First-principles data

crystal; space group; system; functional; remark; result; expt.
perovskite potassium magnesium trifluoride; -; -; GW (G0W0@PBE); -; theoretical minimum vertical band gap 11.70 eV; -
PbCdS2; P3m1; on the lattice of PbCdSe2; LDA; doubtful: a control may not isolate what it is meant to, or may not be quite as described; theoretical minimum vertical band gap 1.509 eV; -
monoclinic UBa2P2O10; C2/m; +2.25% biaxial strain in the (100) plane; r²SCAN; -; theoretical minimum vertical band gap 2.486 eV; -
rhombohedral Al2Sc3Y3N8; R3m; +1.5% uniaxial strain along [1-100], other dimensions held; r²SCAN; -; theoretical minimum vertical band gap 1.242 eV; -
Al4ZrGeO10; Amm2; -; LDA; -; theoretical minimum vertical band gap 3.904 eV; -
monoclinic Cd2Na2RbCsO4; C2; +1.2% biaxial strain in the (001) plane; HSE06; -; theoretical minimum vertical band gap 2.630 eV; -
tetragonal lead(II) telluride; I4/mmm; -; HSE06; -; theoretical minimum vertical band gap 1.183 eV; PbTe (rocksalt, Fm-3m): smallest direct gap = 0.32 eV (300 K)
monoclinic ZnHgMg2S4; Cm; -; r²SCAN; -; theoretical minimum vertical band gap 1.768 eV; -
monoclinic C26H10F4S4; P2_1/c; -; RS-DDH; -; theoretical minimum vertical band gap 3.537 eV; -
triclinic C7H6N4S; P-1; at 1.5 GPa; DD-RSH-CAM; -; theoretical minimum vertical band gap 4.077 eV; -
trigonal BiK3As6Se12; P-3; -; r²SCANh; -; theoretical minimum vertical band gap 2.358 eV; -
triclinic C7H5Br2NO2; P-1; at 4.5 GPa; rVV10; doubtful: it relaxed to a cell whose proportions differ from the given one's by over 8%; theoretical minimum vertical band gap 2.558 eV; -
triclinic CsGeTaS5; P-1; at 3 GPa; HSE06; -; theoretical minimum vertical band gap 1.466 eV; -
CuBiO2; P21/m; -; PBEsol+U+D3; -; theoretical minimum vertical band gap 1.254 eV; -
rhombohedral Al4GaP2As3; R3m; +1.8% shear strain between [11-20] and [0001]; AK13; -; theoretical minimum vertical band gap 2.452 eV; -
rhombohedral AlAg2NaCl6; R3; +2.4% biaxial strain in the (10-10) plane; r²SCAN; -; theoretical minimum vertical band gap 3.277 eV; -
tetragonal barium zirconium selenide; I4/mcm; -; HSE06; -; "theoretical minimum vertical band gap 1.410 eV; C11 94.55 GPa; C12 39.01 GPa; C13 45.83 GPa; C33 130.1 GPa"; -
CsK5P2; P3m1; -; HSE06; -; theoretical minimum vertical band gap 0.899 eV; -
orthorhombic mercury(II) bromide; Cmc2_1; -; LDA; -; theoretical minimum vertical band gap 2.089 eV; band gap = 3.3 eV
monoclinic C2H8N4O3; P2_1/c; at 1 GPa; DSH; -; theoretical minimum vertical band gap 9.409 eV; -
NaAlTe2; I-42d; on the lattice of AgAlTe2; optPBE-vdW; -; theoretical minimum vertical band gap 2.621 eV; -
1T-tin(IV) selenide; -; -; HSE06; -; "theoretical minimum vertical band gap 1.867 eV; median of the energy distribution of optical transitions 4.728 eV"; smallest direct gap = 1.62 eV (optical measurement)
trigonal Sn3TiSSe7; P3m1; at 1 GPa; HSE12; -; theoretical minimum vertical band gap 1.304 eV; -
trigonal CdScCsCl6; P312; -; HSE06; -; theoretical minimum vertical band gap 5.209 eV; -